Computed values

Formula  Symmetry  Case  Functional  Cell volume per atom [Å³/atom]  observed
tetragonal MgCu2WN4  I-42m, No. 121  -  WC  12.0  -
orthorhombic Cl  Pbca, No. 61  at a pressure of 2 GPa  r2SCAN+rVV10  23.3  Cl (Cmce) at ambient pressure: volume = 29.05 Å³/atom (diffraction)